PBE+D3(BJ) predicts that hawleyite (CdS) has a lattice constant a of 5.864 Å, a crystal density of 4.758 g/cm^3, an average nearest-neighbor distance ⟨d_NN⟩ of 2.539 Å and a minimum Cd–neighbor distance d_min of 2.539 Å. As measured, it has a = 5.81 Å (zincblende, 298 K) and a density of 4.82 g/cm³ (cubic).

LAK gives Hf2SnSiO8 (I-4m2) (-1.5% biaxial strain in the (110) plane) an electron effective mass of 0.58 m0.

PET-MAD-S 1.6 (machine-learned potential) gives Ag₃SI (R3, #146) (remark: without LO-TO splitting) a highest optical phonon frequency at Γ of 255 cm^-1.

r2SCAN meta-GGA predicts that Ti2CSi (Pmmn) has a calculated band gap of 0.00 eV.

PW91 predicts that CsCl-type IrGa (remark: doubtful: differences from other cells or methods may come from unequal k-meshes, smearings or other settings) has a speed of sound (longitudinal, polycrystalline) of 4.518 km/s, a shear sound speed (polycrystalline) of 2.046 km/s and a Debye temperature (elastic) of 281.8 K.

SevenNet-l3i5 (machine-learned potential) gives CrTiHfN3 (P3m1) (-2.4% uniaxial strain along [0001]) a cell volume per atom of 9.9 Å3/atom.

Tersoff (force field) gives 2H-GaAs (+3.6% uniaxial strain along [11-20], other dimensions held) an energy difference ΔE with respect to the unstrained lattice of 10.65 meV atom⁻¹ and an applied uniaxial stress (σ > 0 for tension) of 4.049 GPa.

DFT (PBE) gives Na3LiBrCl3 (Ima2) a crystal density of 1.869 g/cm^3, an average nearest-neighbor distance ⟨d_NN⟩ of 2.552 Å, a lattice constant a of 8.649 Å, a length of lattice vector b of 8.769 Å and a cell length c of 12.29 Å.

DFT (PBEsol) predicts that Ba2YTaO6 (P4/mmm) (-1% uniaxial strain along [110]) (remark: doubtful) has a harmonic average of the effective mass of holes over crystal directions of 0.702 m0.

DFT (PBEsol) predicts that Na3As-type Na₃P has a cell volume per atom of 23.1 Å3/atom. When Na3P (P63/mmc) is measured, the volume is 23.32 Å³/atom (165 K, diffraction).

GFN1-xTB (tight binding) predicts that the silver copper mercury iodide AgCuHgI₄ (P222, #16) (-2% biaxial strain in the (001) plane) has a cell volume per atom of 35.6 Å3/atom.

HSEsol predicts that the yttrium scandium tantalum oxide YScTa₂O₈ (P2, #3) (+0.8% biaxial strain in the (001) plane) has a calculated direct gap E_g,dir of 5.744 eV.

LAK predicts that the indium aluminum oxide InAl₃O₆ (Cm, #8) (on the lattice of InGa3O6) has a harmonic average of the effective mass of holes over crystal directions of 5.491 m0.

PET-MAD-S 1.6+D3(BJ) (machine-learned potential) gives Sb₂SSeTe (R3m, #160) (-2.25% biaxial strain in the (0001) plane, other dimensions held) an energy difference ΔE with respect to the unstrained lattice of 9.178 meV atom⁻¹ and an average in-plane stress (tensile positive) of -2.425 GPa.

MACE-MPA-0 (machine-learned potential) predicts that the chromium platinum selenide CrPtSe₂ (P3̄m1, #164) (remark: without LO-TO splitting) has a highest optical phonon frequency at Γ of 176 cm^-1.

r2SCAN meta-GGA predicts that the Ti-Ta-Nb-Ni compound TiTaNb₂Ni₈ (R3m, #160) has a calculated band gap of 0.00 eV.